Fe-Co-Pt-Ni compound FeCoPtNi (I-4m2) by MS-B86bl => magnetic moment 1.47 μB/atom [observed: Fe0.25Co0.25Ni0.25Pt0.25 (alloy, Fm-3m): saturation moment per atom = 1.456 μB (50 K, isothermal magnetization curve)]
BaWN3 (barium tungsten nitride) (C2/m), (010) facet, t_film = 3.9 Å by HSE06 => mean distance to the nearest neighbour 1.855 Å, distance between the film's outermost nuclei 2.609 Å, shortest distance between two atoms 1.303 Å
MgScIrNi (F-43m), (110) surface, 8.8 Å film by vdW-DF3-opt2 => work function 4.13 eV
NaCN phase III, O substituting for N (O_N), substituted fraction x = 1/16 by SevenNet-0 (machine-learned potential) => substitution energy -0.60 eV